Q: What does PBE give for Hf₆Co₁₅Ni₈ [#225]?
A: The largest spin moment on one atom is 1.860 μB.

Task: estimate the PBEsol result for Sn₃Ge₃N₈ [#146] (-1.6% (0001) biaxial strain).
Answer: strain normal to the (0001) plane 0.744 %

Q: What does PBE+D3(BJ) give for TiMoS₄ [#187] (at the lattice parameters of WMoS₄)?
A: The elastic constant C44 is 8.79 GPa.

Task: estimate the HSE06 result for Pb₃HgSe₄ [#166].
Answer: calculated band gap 0.77 eV

Q: What does GW (G₀W₀@PBE) give for SnO₂ [#154]?
A: The calculated smallest direct gap is 3.426 eV.
In the lab, SnO2 (rutile, P42/mnm) shows a band gap of 3.5 eV.

Task: estimate the HSE06@PBE result for PtZnO₂ [#129] (-2.25% (001) biaxial strain).
Answer: calculated band gap 2.28 eV

Task: estimate the PBE result for PbZn₅S₃Se₃ [#156].
Answer: hole mass (harmonic mean over directions) 0.476 m_e

Q: What does SevenNet-l3i5 (machine-learned potential) give for SrPbHf2O6 [Fm-3m]?
A: The volume is 14.3 Å³ per atom.

Task: estimate the LDA (VWN) result for an atomically thin sheet of Pb₂SSe (remark: doubtful).
Answer: hole mass (harmonic mean over directions) 0.155 m_e

Q: What does LDA give for wurtzite GaP [P63mc] (-0.75% biaxial strain in the (0001) plane)?
A: The volume is 19.8 Å³ per atom.
In experiments on unstrained GaP (F-43m), the volume is 20.24 Å³/atom (diffraction).

Task: estimate the PBEsol result for Ni₂TlSe₂ [#139].
Answer: lattice constant a 3.810 Å, lattice constant c 13.14 Å, density 8.351 g/cm³ and mean distance to the nearest neighbour 2.535 Å
Experimentally, Ni2TlSe2 (I4/mmm) has a = 3.87, c = 13.43 Å (ThCr2Si2-type tetragonal, 300 K, powder XRD).

Task: estimate the EAM (force field) result for bcc Fe (+2% (001) biaxial strain).
Answer: energy relative to the unstrained cell 6.304 meV/atom and mean in-plane stress, positive in tension 4.351 GPa